Compound	Space group	Case	Method	Calculated band gap Eg [eV]	measured
CdBe4SSe4	I-4m2, tetragonal	-	evGW@r2SCAN	3.7	-
VIr2Zn	P4/mmm, tetragonal	biaxial ε∥ = -2%, (001) plane	DFT (PBEsol)	0.0	-
Rb4HCl2Br	P2/m	-0.5% uniaxial strain along [100]	evGW@r2SCAN	7.0	-
Ta2Ir	I4/mmm, tetragonal	fixed Zr2Ir cell	optPBE-vdW	0.0	-
Se	C2/m, monoclinic	pressure: 2 GPa	LC-ωPBE	4.0	Se (grey selenium) at ambient pressure: band gap 1.8 eV (300 K)
GeSe2	R-3m	on the lattice of PtSe2	HSE12s	0.0	unstrained GeSe2 (P21/c): band gap 2.74 eV (at an unstated temperature)
CO2	R-3c, rhombohedral	pressure: 2 GPa	rVV10	6.4	-
In2AlN3	P-3m1, trigonal	under biaxial strain of -2.4% in the (0001) plane, other dimensions fixed	r2SCAN0	3.7	-
Tl3TeBr	C2/m, monoclinic	-	HSEsol	1.0	-
TiCr5Ga2	P-4m2, tetragonal	-	HSE06 hybrid DFT	0.0	-
In4GaP3As2	Imm2	-	GW (G₀W₀@r2SCAN)	1.0	-
Pb5CdS5Se	P3m1, trigonal	-	TPSS	0.5	-
CaS2	C2/c, monoclinic	-	DD-r2SCANH	2.7	-
In2Al5N4As3	R3m, rhombohedral	-	HSE06 hybrid DFT	0.0	-
Ge2F2IBr	Cc	-	optB88-vdW	2.6	-
NaAlSnO4	I-4, tetragonal	-	HSE06 hybrid DFT	4.7	-